Calculated properties

cadmium germanium arsenide (CdGeAs2) in P-4m2 | r²SCAN | elastic stiffness coefficient c33: 97.22 GPa | elastic stiffness coefficient c44: 35.60 GPa | ν_H: 0.312 | polycrystalline longitudinal sound velocity: 4.171 km s⁻¹ | S-wave velocity of the polycrystalline material: 2.181 km s⁻¹ | θ_D^el: 247.0 K [measured: CdGeAs2 (I-42d): Poisson's ratio = 0.315, longitudinal speed of sound = 3.78 km/s; CdGeAs2 (chalcopyrite, I-42d): Debye temperature = 241 K (calorimetric, 0 K value, low-temperature specific heat)]